Crystal & Symmetry & Theory & Result & observed \\
\hline
C & P63/mmc & HSE06 & calculated energy band gap 0.00 eV & C (diamond, Fd-3m): band gap 5.47 eV \\
Zn$_3$AgPd$_2$ & P4/mmm, No. 123 & r2SCAN & average net Bader charge per Pd atom -0.49 e; average net Bader charge per Ag atom -0.26 e; average net Bader charge per Zn atom 0.41 e & - \\
V2CrCo & P4/mmm & r2SCAN & shortest V–Cr bond length 2.50 Å; shortest V–Co bond length 2.51 Å & - \\
AmI$_2$·2H$_2$O & C2/c, No. 15 & r2SCAN & absolute value of eQV_zz/h at the iodine nucleus 169 MHz; highest I NQR frequency 45.2 MHz & - \\
Ni$_2$TiY & P4/mmm, No. 123 & r2SCAN & Fermi-level DOS projected onto Y 4d orbitals (per eV per Y atom) 0.71; Fermi-level DOS projected onto Ti 3d orbitals (per eV per Ti atom) 0.66; Fermi-level DOS projected onto Ni 3d orbitals (per eV per Ni atom) 0.37 & - \\
ErLiSeS & R3m, No. 160 & r2SCAN & electron band mass 0.46 m0 & - \\
BaCO$_3$ & R3m, No. 160 & r2SCAN & electron band mass 1.10 m0 & - \\
SrAg2SiTe4 & I222 & HSE06 & calculated band gap with SOC 0.14 eV & - \\